Calculated properties

PET-OMat-S (machine-learned potential) gives VZrN2 [R-3m, #166] (at p = 8 GPa) a V/N of 10.2 A^3/atom.
DFT-PBE gives Ge [Ia-3] a V/N of 22.2 A^3/atom. Measurements on Ge (Fd-3m) find a volume of 22.63 Å³/atom (298 K, diffraction).